cubic caesium cadmium bromide by hybrid DFT (HSE06) => calculated band gap Eg 1.9 eV [experiment: CsCdBr3 (P63/mmc): optical gap = 4.1 eV (experimental value quoted from earlier work)]
NaLi3Zn2I8 [P2_1/m, #11] by r2SCAN+rVV10 => calculated band gap Eg 3.7 eV
LuPd3B [Pm-3m] by DFT (r2SCAN) => calculated band gap Eg 0.0 eV
CuSi4P3 [R3m] by hybrid DFT (HSE06) => calculated band gap Eg 0.1 eV
PdSeBr2 [P-1] by hybrid DFT (HSE06) => calculated band gap Eg 1.8 eV
K3Au3As2 [R-3m, #166] by hybrid DFT (HSE06) => calculated band gap Eg 1.6 eV
TlPaOCl4 [C2/m] by r2SCAN+rVV10 => calculated band gap Eg 2.8 eV
tellurium(II) iodide (TeI2) [C2/m, #12] by hybrid DFT (HSE06) => calculated band gap Eg 0.8 eV
LiNbTe2 [P6_3/mmc, #194] by HSE06 with spin-orbit coupling => calculated band gap Eg 0.8 eV
MgGaCl3 [R3m, #160] by G0W0 with spin-orbit coupling => calculated band gap Eg 6.5 eV
RbCuTe [Pnma, #62] by hybrid DFT (HSE06) => calculated band gap Eg 1.3 eV
RbZr2F9 [Pnma] by hybrid DFT (HSE06) => calculated band gap Eg 7.9 eV
SrZnNBr [Cmcm, #63] by DFT (r2SCAN) => calculated band gap Eg 2.4 eV
nitrosyl hexafluorophosphate ((NO)(PF6)) [R3, #146] by an optimally tuned hybrid => calculated band gap Eg 8.0 eV
Mg2Ni3P [R-3m] by DFT (r2SCAN) => calculated band gap Eg 0.0 eV
CsCuS [Cmcm, #63] by DD-r2SCANH with spin-orbit coupling => calculated band gap Eg 3.5 eV
Cs2CuHCl6 [I4/mmm, #139] by r2SCANh => calculated band gap Eg 1.7 eV
caesium metaarsenite (CsAsO2) [Ama2, #40] by DFT (r2SCAN) => calculated band gap Eg 4.0 eV
LiGaF3 [P-1, #2] by DFT (r2SCAN) => calculated band gap Eg 5.7 eV
K2Na2SrP2 [R-3m, #166] by hybrid DFT (HSE06) => calculated band gap Eg 1.5 eV
Hf2TaO2N3 [Cmcm, #63] by hybrid DFT (HSE06) => calculated band gap Eg 3.0 eV
boron nitride (BN) [P-6m2, #187] by hybrid DFT (HSE06) => calculated band gap Eg 5.6 eV [experiment: optical gap = 6.04 eV (deep-UV cryogenic micro-photoluminescence of the exciton)]
HfSeS2 [Pm, #6] by r2SCAN+D4 => calculated band gap Eg 1.2 eV
beta-B2O3 [Cmc21] by G0W0 with spin-orbit coupling => calculated band gap Eg 12.1 eV [experiment: B2O3 (amorphous): optical gap = 7.2 eV]
sodium triborate (NaB3O5) [Cm, #8] by r2SCAN+rVV10 => calculated band gap Eg 5.1 eV
AgNbMoO6 [P-42_1m, #113] by PBE0 => calculated band gap Eg 4.3 eV
PbGa2O4 [Ama2, #40] by hybrid DFT (HSE06) => calculated band gap Eg 4.8 eV
Na2CaO2 [P-3m1, #164] by HSE06+D3 => calculated band gap Eg 4.7 eV
NaMg2InS4 [Cmmm, #65] by DD-r2SCANH with spin-orbit coupling => calculated band gap Eg 3.6 eV
MgSeI6 [P312, #149] by hybrid DFT (HSE06) => calculated band gap Eg 1.9 eV
KBaIrH6 [F-43m] by hybrid DFT (HSE06) => calculated band gap Eg 4.4 eV
Zr8Ti2Sb7 [Pnnm, #58] by DFT (r2SCAN) => calculated band gap Eg 0.0 eV